Computed values

In the lab, unstrained CuInS2 (chalcopyrite, I-42d) shows a band gap of 1.55 eV. At the B3LYP level, chalcopyrite CuInS<sub>2</sub> [No. 122] (-3% biaxial strain in the (100) plane) shows a calculated bandgap energy of 1.45 eV.
According to HSE06+D3, LiTlO [No. 166] has a calculated bandgap energy of 2.12 eV.
According to DD-RSH-CAM, behierite (BTaO<sub>4</sub>) has a calculated bandgap energy of 6.31 eV.
According to r²SCAN, ZrOsIrAl [No. 216] has a calculated bandgap energy of 0.55 eV.
At the DSH level, Cs2MgZnAg2Se4 [C222] shows a calculated bandgap energy of 3.71 eV.
According to LAK, Cu2Al3 [P-3m1] has a calculated bandgap energy of 0.00 eV.
At the PBEsol0 level, ordered Zr<sub>0.25</sub>Ti<sub>0.5</sub>Hf<sub>0.25</sub>O<sub>2</sub> [No. 65] (on the lattice of ZrTi2GeO8) shows a calculated bandgap energy of 4.66 eV.
At the QSGW level, TaRhGe [No. 216] shows a calculated bandgap energy of 1.62 eV.
At the HSE level, ScGe<sub>2</sub>SbTe<sub>5</sub> [No. 8] (remark: doubtful) shows a calculated bandgap energy of 0.57 eV.
At the HSE level, Lu2BiSbO6 [R3] (+1% biaxial strain in the (0001) plane, other dimensions held) shows a calculated bandgap energy of 4.07 eV.
In the lab, MgZn2O3 (alloy, P63mc) shows a band gap of 3.99 eV (film, optical transmission). At the WC level, MgZn<sub>2</sub>O<sub>3</sub> [No. 164] shows a calculated bandgap energy of 1.88 eV.
At the DSH level, BaCaMo2O8 [I-4] shows a calculated bandgap energy of 6.59 eV.
According to DD-r2SCANH, BeZnSe2 [I-42d] has a calculated bandgap energy of 3.98 eV.
According to DD-RSH-CAM, K2NaRhH6 [P-3m1] has a calculated bandgap energy of 6.40 eV.
At the GGA-PBEsol level, V<sub>3</sub>Te [No. 221] shows a calculated bandgap energy of 0.00 eV.
At the GGA-PBEsol level, B2 RhAl (-1% uniaxial strain along [110]) shows a calculated bandgap energy of 0.00 eV.